Calculated properties

crystal  symmetry  system  functional  volume [Å³ per atom]  experimental value
Y3RuAl3Si2  P-62m  -  SG4  18.9  -
MgZn2O3  Imm2  -  mBEEF  12.0  -
Nb3WO6  R3  -  HSE12  11.1  -
Pb5SnS4Se2  P-3m1  +1.2% (11-20) biaxial strain  LC-ωPBE  27.1  -
ZnCd2Te3  P3m1  -  PBEsol  32.0  -
TiWCoCu  Pmmm  -1% [001] uniaxial strain  MACE-MPA-0 (machine-learned potential)  13.5  -
HfTiMnNi  P4mm  -  MACE-MPA-0 (machine-learned potential)  14.5  -
AgHg2AlSe2S2  Cm  -  r2SCAN+SOC  25.2  -
Ca4MgS5  Immm  -  LDA  21.0  -
Al2S3  Imm2  -  SOGGA  21.0  -
GeS2  I-42d  +2.4% (110) biaxial strain  AM05  25.5  unstrained GeS2 (I-42d): volume 22.88 Å³/atom (diffraction)
Ga2AlP2As  P-3m1  -  GFN1-xTB (tight binding)  18.3  -
Si  Ia-3  pressure: 8 GPa  PBEsol  16.7  Si (Ia-3) at ambient pressure: volume 18.26 Å³/atom (diffraction)
RhZn2Al6  P-62m  -  r2SCAN  15.2  -
Cu3Au-type Pt3Sn  -  -1% (001) biaxial strain  PBEsol  16.0  unstrained Pt3Sn (Pm-3m): volume 16.00 Å³/atom (diffraction)
SrCaSb4  P-1  +1% biaxial strain in the (001) plane  optB88-vdW  31.7  -
ordered CaSe0.25Te0.75  Cmmm  -  r2SCAN  30.9  -
wurtzite-derived β-CuGaO2  -  -  PBEsol  11.7  volume 11.90 Å³/atom (293 K, diffraction)
ordered Co4Si0.5Ge0.5  P4/m  -  PET-OMat-S (machine-learned potential)  10.9  -
Sb2SnSe5  P1  -  optB88-vdW  34.3  -
ScNiAl2  Cmcm  -  vdW-DF-C09  15.7  -
ordered ZnS0.25Se0.75  P3m1  pressure: 6 GPa  PBEsol  20.0  -
ZnAu2F8  C2/m  -  rVV10  14.1  ZnAu2F8 (P21/c): volume 14.07 Å³/atom (diffraction)
B4P2AsSb  P3m1  -  PBEsol+D3  13.4  -